Crystal & Space group & System & Theory & Remark & Result & experiment \\
\hline
CaCuAsF & P4/nmm & under uniaxial strain of -1% in the [100] direction & DFT (r2SCAN) & - & density of states within about 0.2 eV of the Fermi level 0.336 states/eV per atom; energy relative to the unstrained cell 0.333 meV/atom; uniaxial stress, positive in tension -0.866 GPa & - \\
MoNbV$_{2}$C$_{3}$ & R3m & - & DFT (r2SCAN) & - & density of states within about 0.2 eV of the Fermi level 0.558 states/eV per atom & - \\
HfZrTaS6 & Cm & - & DFT (r2SCAN) & - & density of states within about 0.2 eV of the Fermi level 0.316 states/eV per atom & - \\
dicobalt boride (Co$_{2}$B) & I4/mcm & - & DFT (LDA) & - & density of states within about 0.2 eV of the Fermi level 1.076 states/eV per atom; spin polarisation near the Fermi level -46.94 %; largest spin moment on one atom 0.791 μB; magnetocrystalline anisotropy (positive for an easy axis) -0.010 meV/atom; magnetocrystalline anisotropy per volume (positive for an easy axis) -0.192 MJ/m³; orbital moment of the most magnetic element 0.027 μB & ordered moment 0.76 μB (tetragonal I4/mcm, for Co, magnetization) \\
MoAu$_{5}$ & P$\bar{6}$2m & - & vdW-DF-cx & - & density of states within about 0.2 eV of the Fermi level 0.505 states/eV per atom; spin polarisation near the Fermi level 11.23 %; largest spin moment on one atom 0.765 μB & - \\
CoNi$_{4}$Cu$_{3}$ & Cmmm & - & r2SCAN+rVV10 & - & density of states within about 0.2 eV of the Fermi level 0.734 states/eV per atom; spin polarisation near the Fermi level -63.39 %; largest spin moment on one atom 2.141 μB & - \\
Cs$_{2}$TaBr$_{6}$ & Fm$\bar{3}$m & - & LAK & - & density of states within about 0.2 eV of the Fermi level 1.161 states/eV per atom & - \\
Pd3GeSe5 & R3 & - & hybrid DFT (HSE06) & - & density of states within about 0.2 eV of the Fermi level 0.256 states/eV per atom & - \\
titanium monoselenide (TiSe) & Pnma & (001) in-plane biaxial strain of -1.2% & GAM & - & density of states within about 0.2 eV of the Fermi level 0.510 states/eV per atom; energy relative to the unstrained cell 3.508 meV/atom; mean in-plane stress, positive in tension -2.143 GPa & - \\
A15 V$_{3}$Ge & - & +3.6% shear deformation between [110] and [001] & hybrid DFT (HSE06) & - & density of states within about 0.2 eV of the Fermi level 0.876 states/eV per atom; energy relative to the unstrained cell 1.109 meV/atom; shear stress 1.712 GPa & - \\
In$_{3}$Ga$_{2}$Sb$_{5}$ & P4/mmm & - & hybrid DFT (HSE06) & - & density of states within about 0.2 eV of the Fermi level 0.445 states/eV per atom & - \\
V$_{4}$W$_{5}$ & I4/mmm & - & DFT-PBEsol & - & density of states within about 0.2 eV of the Fermi level 0.718 states/eV per atom & - \\
SrCuSb & P4/nmm & - & DFT (LDA) & - & density of states within about 0.2 eV of the Fermi level 0.156 states/eV per atom; Poisson's ratio (Hill average) 0.276; longitudinal speed of sound in a polycrystal 3.987 km/s; transverse speed of sound in a polycrystal 2.220 km/s; elastic Debye temperature 255.5 K & SrCuSb (P63/mmc): longitudinal speed of sound 4.237 km/s (polycrystal, 295 K, ultrasonic pulse), transverse speed of sound 2.5 km/s (polycrystal, 295 K, ultrasonic pulse), Debye temperature 279 K (polycrystal, from elastic constants, from room-temperature ultrasonic sound velocities) \\
TaCoNiAl5 & Pmm2 & - & hybrid DFT (HSE06) & - & density of states within about 0.2 eV of the Fermi level 0.306 states/eV per atom; shear modulus (Hill average) 78.05 GPa; Young's modulus (Hill average) 199.0 GPa; Poisson's ratio (Hill average) 0.275; longitudinal speed of sound in a polycrystal 6.214 km/s; transverse speed of sound in a polycrystal 3.463 km/s & - \\
MgTcF$_{6}$ & R$\bar{3}$ & under 20 GPa pressure & MS0 & doubtful: the average over energy may be far from the value at the Fermi level itself, and can even change the other way & density of states within about 0.2 eV of the Fermi level 1.240 states/eV per atom & - \\
delafossite PtCoO$_{2}$ & - & under uniaxial strain of -1% in the [1$\bar{1}$00] direction & DFT-PBEsol & - & density of states within about 0.2 eV of the Fermi level 0.182 states/eV per atom; mean Fermi velocity 6.122 10⁵ m/s; energy relative to the unstrained cell 0.886 meV/atom; uniaxial stress, positive in tension -2.867 GPa & - \\
rutile manganese dioxide & - & - & LDA (VWN) & - & density of states within about 0.2 eV of the Fermi level 0.327 states/eV per atom; largest spin moment on one atom 2.235 μB & ordered moment 2.34 μB (rutile, for Mn, neutron scattering) \\
Sc$_{5}$Rh$_{4}$Cu & P4/mmm & +3% shear deformation between [100] and [001] & DFT (r2SCAN) & - & density of states within about 0.2 eV of the Fermi level 0.402 states/eV per atom; energy relative to the unstrained cell 2.468 meV/atom; shear stress 1.640 GPa & - \\
Zr$_{2}$Sn & P4/nmm & - & DFT (r2SCAN) & - & density of states within about 0.2 eV of the Fermi level 0.735 states/eV per atom; shear modulus (Hill average) 36.66 GPa; Young's modulus (Hill average) 98.48 GPa; elastic constant C11 120.3 GPa; elastic constant C12 98.55 GPa; elastic constant C13 76.81 GPa & - \\
Sc$_{2}$PdSb$_{3}$ & P$\bar{4}$m2 & - & DFT (r2SCAN) & doubtful & density of states within about 0.2 eV of the Fermi level 0.569 states/eV per atom & - \\
NdCuO$_{3}$ & Pm$\bar{3}$m & - & PBEsol+SOC & - & density of states within about 0.2 eV of the Fermi level 1.275 states/eV per atom; largest spin moment on one atom 2.792 μB; largest orbital moment on one atom, in size 2.573 μB & - \\
LaLu$_{5}$IrSe$_{2}$ & Amm2 & lattice fixed to that of LaLu$_{5}$IrTe$_{2}$ & r2SCAN+SOC & - & density of states within about 0.2 eV of the Fermi level 0.794 states/eV per atom & - \\
Sr$_{2}$MnTaO$_{6}$ & Fm$\bar{3}$m & - & WC & - & density of states within about 0.2 eV of the Fermi level 0.185 states/eV per atom; spin polarisation near the Fermi level 84.91 %; largest spin moment on one atom 3.467 μB & - \\
Au5Zn3 & P4/mmm & +0.5% biaxial strain in the (001) plane & MS-PBEl & - & density of states within about 0.2 eV of the Fermi level 0.230 states/eV per atom & - \\